HSE06 gives AlFrH4 (space group I4_1/amd) a calculated band gap of 5.52 eV.
HSE06 gives Mg2K2Si2O7 (space group P-31m) a calculated band gap of 7.06 eV.
r2SCAN+rVV10 predicts that C12H12BBrCdN8 (space group P4/n) has a calculated band gap of 4.69 eV.
HSE06 gives WMgO4 (space group C2/c) a calculated band gap of 5.32 eV. Experimentally, WMgO4 (wolframite, monoclinic, P2/c) has a band gap of 4.06 eV.